Simulation summary

In2SeS [R3m] was studied in DFT-LDA (remark: without LO-TO splitting), where its highest Γ-point phonon frequency equals 271 cm⁻¹.

Within PET-OMat-S (machine-learned potential), Y$_2$Li$_2$MgSn [P$\bar{6}$m2, hexagonal] is found to have a ΔH$_f$ of -0.28 eV atom⁻¹.

In the lab, SrAgAs (P63/mmc) shows a volume of 24.55 Å³/atom (diffraction). Within PBE+D3(BJ), SrAgAs [P63/mmc] is found to have a V/N of 24.2 Å³ per atom.

Measurements on GaAs (P63mc) find a = 3.989, c = 6.564 Å (powder). Measurements on GaAs (zincblende, F-43m) find a density of 5.32 g/cm³ (300 K). wurtzite GaAs [P63mc] was studied in GGA-PBEsol, where its density equals 5.300 g/cm^3, its ⟨d$_{NN}$⟩ equals 2.448 Å, its lattice parameter a equals 3.990 Å, its c lattice constant equals 6.573 Å and its average nearest-neighbor distance at the 4-coordinate As site equals 2.451 Å.

In experiments on unstrained Si (diamond, Fd-3m), the highest zone-centre phonon is 15.56 THz (Raman spectroscopy). Within PET-OMAD-S (machine-learned potential), beta-tin Si [I4$_1$/amd, tetragonal] (+1% (001) biaxial strain) (remark: without LO-TO splitting) is found to have a highest Γ-point phonon frequency of 322 cm⁻¹.

Within AM05, TaNbC$_2$ [P$\bar{6}$, hexagonal] (+2.25% [0001] uniaxial strain, lateral dimensions fixed) is found to have a theoretical VBM–CBM gap of 0.00 eV.

Within GFN1-xTB (tight binding), In$_2$Ga$_2$AlN$_5$ [Imm2, orthorhombic] is found to have a bulk modulus B$_0$ of 90 GPa.

cubic SrZrO$_3$ [Pm$\bar{3}$m, cubic] (+2% (111) biaxial strain) was studied in rigid-ion Morse (force field), where its energy difference ΔE with respect to the unstrained lattice equals 9.871 meV per atom and its half-trace of the in-plane stress tensor (compression negative) equals 5.419 GPa.

Within LAK, Ti$_3$C$_2$ [R3m, rhombohedral] is found to have a D(E) averaged from about 0.2 eV below to about 0.2 eV above E$_F$ of 0.469 states/eV per atom.

As measured, Al0.5Ga1.5O3 (alloy, monoclinic beta, C2/m) has a band gap of 5.15 eV (film, XPS energy loss onset). Ga3AlO6 [Cm] (-2% uniaxial strain along [001]) was studied in HSE06@PBE, where its theoretical VBM–CBM gap equals 4.52 eV.

Within GGA-PBEsol, Co$_2$NiSi$_6$ [P$\bar{3}$m1, trigonal] (-2.4% (0001) biaxial strain) is found to have a D(E) averaged from about 0.2 eV below to about 0.2 eV above E$_F$ of 0.245 states/eV per atom and a half-trace of the in-plane stress tensor (compression negative) of -8.552 GPa.

Within GGA-PBEsol, Nb$_2$TiVO$_8$ [Cm, monoclinic] (+0.75% strain applied along the [010] axis) is found to have a net magnetic moment μ of 0.18 Bohr magnetons per atom.

Within r2SCAN0+D4, NaNdS$_2$ [R$\bar{3}$m, rhombohedral] (-0.5% (0001) biaxial strain) is found to have a net magnetic moment μ of 0.75 Bohr magnetons per atom.

Nb$_5$Mn$_5$Si$_6$ [P31m, trigonal] was studied in PET-OMat-S (machine-learned potential), where its lowest zone-center optical phonon frequency (negative if imaginary) equals 92.77 cm⁻¹.

Within GGA-PBEsol, RuNbN$_2$ [R$\bar{3}$m, rhombohedral] is found to have a D(E) averaged from about 0.2 eV below to about 0.2 eV above E$_F$ of 0.411 states/eV per atom and an avg. Fermi velocity v$_F$ of 5.695 10⁵ m/s.

Within PET-OMAD-S (machine-learned potential), LaIn$_2$N$_3$ [P$\bar{3}$m1, trigonal] (P3m1 ordered phase, 17% dissimilar pairs) is found to have an energy relative to the P$\bar{3}$m1 ordering with 33% unlike pairs of 37.43 meV per atom.

Experiment gives unstrained V3Ge (Pm-3n) a volume of 13.65 Å³/atom (diffraction). A15 V3Ge [Pm-3n] (-3% biaxial strain in the (001) plane) was studied in GGA-PBEsol, where its V/N equals 12.6 Å³ per atom.

In the lab, Sr2Fe2OS2F2 (I4/mmm) shows an ordered moment of 3.3 μB (for Fe, give or take 0.1, taking the structure to be a non-collinear two-k one, at 12 to 20 K, by neutron diffraction, on a powder). Sr$_2$Fe$_2$OS$_2$F$_2$ [I4/mmm, tetragonal] (AFM, alternating (101) planes) was studied in LAK, where its largest atomic spin magnetic moment equals 3.512 Bohr magnetons.

Within GGA-PBEsol, TaNbP$_2$ [Imm2, orthorhombic] (remark: without LO-TO splitting) is found to have a highest Γ-point phonon frequency of 405 cm⁻¹.

Within GGA-PBE, HfZrSnO6 [P3m1] is found to have a V/N of 11.2 Å³ per atom.

As measured, MnZnTe2 (alloy, F-43m) has an optical gap of 2.0 eV (UV-vis-NIR absorption edge). MnZnTe$_2$ [P$\bar{4}$m2, tetragonal] was studied in GGA-PBE, where its theoretical VBM–CBM gap equals 1.28 eV.

Experiment gives LiPdGa2 (Fm-3m) a volume of 13.87 Å³/atom (diffraction). LiPdGa$_2$ [Fm$\bar{3}$m, cubic] was studied in GGA-PBEsol, where its V/N equals 14.1 Å³ per atom.

SnGeSi$_2$O$_8$ [C2, monoclinic] was studied in DFT-LDA (remark: doubtful: it relaxed to a cell whose proportions differ from the given one's by over 8%), where its directional harmonic mean hole mass ⟨1/m$_h$*⟩⁻¹ equals 2.619 m_e, its Hill shear modulus equals 18.40 GPa and its VRH Young's modulus equals 44.75 GPa.

Within GFN1-xTB (tight binding), In$_3$AlGa$_2$N$_6$ [P31m, trigonal] is found to have a lowest zone-center optical phonon frequency (negative if imaginary) of 80.91 cm⁻¹.